Computed values

Formula  Space group  System  Functional  Remark  Result  experimental value
Cu8Ru  I4/mmm  -  GFN1-xTB (tight binding)  -  volume 14.0 Å³/atom  -
Pd2AgZn  P-1  -  HSE06 hybrid DFT  -  density of states within about 0.4 eV of the Fermi level 0.303 states/eV per atom  -
NbTaGe  Fmmm  -  OFR2  -  volume 16.7 Å³/atom  -
Ga2CuLaIn  I-4m2  -  r2SCAN meta-GGA  -  density 7.351 g/cm³; mean distance to the nearest neighbour 2.709 Å; lattice constant a 4.321 Å; lattice constant c 11.05 Å; mean distance from the In site to its 4 nearest neighbours 2.643 Å  -
AgKO2  Pmmm  -  r2SCAN meta-GGA  without LO-TO splitting  highest zone-center phonon frequency 578 cm-1  -
Cd4Hg2SeTe5  P3m1  -  HSE06 hybrid DFT  -  mean electron effective mass 0.06 m_e  -
Zn2K3RbAs2H2  Pm  -3.6% uniaxial strain along [001]  DFT (PBEsol)  without LO-TO splitting  highest zone-center phonon frequency 1288 cm-1  -
Ti3ZnIn2  P4/mmm  -  r2SCAN meta-GGA  -  density of states within about 0.4 eV of the Fermi level 0.860 states/eV per atom; highest zone-centre vibration of the computed cell 271.3 cm⁻¹  -
VPO5  P4/nmm  -  RPA@r2SCAN  -  formation energy -2.30 eV/atom  VPO5 (phase not stated): formation enthalpy -1658.5 kJ/mol (298 K)
lanthanum orthovanadate  I4_1/a  -  r2SCAN meta-GGA  without LO-TO splitting  highest zone-center phonon frequency 851 cm-1  LaVO4 (P21/c): highest zone-centre phonon 882 cm⁻¹ (single crystal, polarized Raman)
MoKCs2Br4F2  I4/mmm  -  r2SCAN meta-GGA  -  volume 31.4 Å³/atom  -
Co4RuWSi4  Cmmm  -  r2SCAN meta-GGA  -  density 8.653 g/cm³; mean distance to the nearest neighbour 2.298 Å; lattice constant a 4.963 Å; lattice constant b 9.859 Å; lattice constant c 4.965 Å; mean distance from W to its 16 nearest neighbours 2.880 Å  -
AgAlSe2O8  C2/m  -  HSE06 hybrid DFT  -  computed smallest direct gap 3.955 eV  -
L10 iron platinum  P4/mmm  at 3 GPa  MACE-MPA-0 (machine-learned potential)  -  lowest optical phonon at the zone centre (negative if imaginary) 154.4 cm⁻¹  -
beta-gallia  -  -3% biaxial strain in the (001) plane  DFT (PBEsol)  -  lowest optical phonon at the zone centre (negative if imaginary) 104.9 cm⁻¹; mean lattice thermal conductivity at 300 K 19.19 W/(m K); mean lattice thermal conductivity at 300 K with a single isotope of each element 19.43 W/(m K)  unstrained Ga2O3 (β, C2/m): thermal conductivity 21 W/(m K)
BiLaO2Br2  P4mm  -  SCAN  -  volume 21.5 Å³/atom  -